First-principles data

formula & space group & system & method & remark & result & observed \\
\hline
cubic SnHfO$_3$ & - & - & DFT (PBEsol) & doubtful & formation energy -2.53 eV atom⁻¹ & - \\
Hf4NbN5 & I4/mmm & - & DFT (PBE) & - & cell parameter a 3.186 angstrom; c-axis length 22.65 angstrom; mass density 12.66 g/cc; average nearest-neighbour interatomic distance 2.236 angstrom & - \\
Na$_2$Pt & P6$_3$/mmc & - & rSCAN & doubtful: the gap is so narrow that the bands may be crossed or inverted & calculated minimum direct band gap 0.435 eV & - \\
InPO$_3$ & R3m & - & rev-vdW-DF2 & - & calculated bandgap 0.86 eV & - \\
La3Fe5GeO14 & P3 & - & PBE+U & - & cell parameter a 8.278 angstrom; c-axis length 5.241 angstrom & - \\
rutile SnO2 & P42/mnm & -2% uniaxial strain along [001] & DFT (PBEsol) & without LO-TO splitting & ω$_{max}$(Γ) 738 cm-1 & unstrained SnO2 (rutile, P42/mnm): highest zone-centre phonon 779.5 cm⁻¹ (powder, 80 K, Raman spectroscopy) \\
NbPt$_3$S$_6$Se$_2$ & P2/m & -3% biaxial strain in the (100) plane & PBE+D3(BJ) & - & cell parameter a 5.371 angstrom; unit-cell parameter b 3.460 angstrom; c-axis length 11.82 angstrom; mass density 7.773 g/cc; average nearest-neighbour interatomic distance 2.419 angstrom; minimum distance from Nb to its nearest neighbors 2.448 angstrom & - \\
Pb$_5$C$_4$Ge & R3m & at 1 GPa & r2SCAN meta-GGA & - & calculated bandgap 0.00 eV & - \\
TiTaC & P3m1 & - & SevenNet-l3i5 (machine-learned potential) & - & frequency of the lowest Γ-point optical mode (negative values denote imaginary frequencies) 182.6 cm-1 & - \\
MnNiSb$_6$ & C2/m & - & DFT (PBE) & - & total magnetic moment per atom 0.00 μ_B/atom & - \\
Bi$_2$ScSbSe$_2$Te$_4$ & - & nanosheet, +6% biaxial strain in its plane & MACE-MPA-0 (machine-learned potential) & - & total energy per atom referenced to zero strain 41.48 meV per atom; mean in-plane 2D stress (positive = tensile) 2.997 N/m & - \\
TaSe$_2$ & P6$_3$/mmc & - & vdW-DF-C09 & without LO-TO splitting & ω$_{max}$(Γ) 263 cm-1 & - \\
Ca$_2$SbPO$_6$ & Fm$\bar{3}$m & - & DFT (PBE) & - & V/N 12.2 Å3/atom & - \\
Ga$_7$P$_3$Sb$_4$ & Imm2 & - & PET-OMat-S (machine-learned potential) & - & bulk modulus B 54 GPa & - \\
La$_2$ZnTiO$_6$ & Fm$\bar{3}$m & - & vdW-DF-C09 & - & electron band mass 0.60 mₑ & - \\
SiPCl & P1 & +1.6% uniaxial strain along [001], other dimensions held & PBEsol+D3(BJ) & - & hole effective mass (harmonic mean over directions) 0.371 mₑ & - \\
GeSi$_2$N$_4$ & Cc & +1% biaxial strain in the (001) plane & GFN1-xTB (tight binding) & doubtful & hole effective mass (harmonic mean over directions) 2.337 mₑ & - \\
B2 MgAg & - & - & DFT (PBE) & - & cell parameter a 3.334 angstrom; mass density 5.924 g/cc; average nearest-neighbour interatomic distance 2.887 angstrom; minimum distance from Mg to its nearest neighbors 2.887 angstrom; longest Mg–neighbour distance in the first coordination sphere 2.887 angstrom & a = 3.31 Å (CsCl type, 298 K), density 6.111 g/cm³ (beta', single crystal, 77 K) \\
Al$_3$B$_5$C & Amm2 & +1.5% biaxial strain in the (001) plane & DFT (PBE) & - & longest Al–neighbour distance in the first coordination sphere 2.502 angstrom; ε$_⊥$ (normal to the (001) plane) -0.388 % & - \\
HfMo2N3 & C2/m & +1.6% uniaxial strain along [010] & PET-OMat-S (machine-learned potential) & - & V/N 10.8 Å3/atom & - \\
hcp Fe & - & - & DFT (PBE) & doubtful & single-crystal elastic constant C13 148.5 GPa; single-crystal elastic constant C33 599.2 GPa; single-crystal elastic constant C44 167.3 GPa; isotropic Poisson ratio (VRH) 0.241; speed of sound (longitudinal, polycrystalline) 7.647 km s⁻¹; polycrystalline transverse sound velocity 4.468 km s⁻¹ & Fe (Im-3m): longitudinal speed of sound 5957 m/s (293 K, soft iron); Fe (phase not stated): transverse speed of sound 3240 m/s (Armco iron (commercially pure)); Fe (α, bcc, Im-3m): Poisson's ratio 0.28 \\
LiBi5V4O18 & Cm & - & r2SCAN meta-GGA & - & calculated band gap on the k-point mesh, which may exceed the true gap (0 if below 0.1 eV) 2.07 eV & - \\
Sn$_2$S$_2$SeTe & P3m1 & - & DFT-LDA & doubtful: it includes the strain energy of another functional's geometry & formation energy -0.12 eV atom⁻¹ & - \\
RbMgBi & P4/nmm & - & revTPSS & - & V/N 36.4 Å3/atom & - \\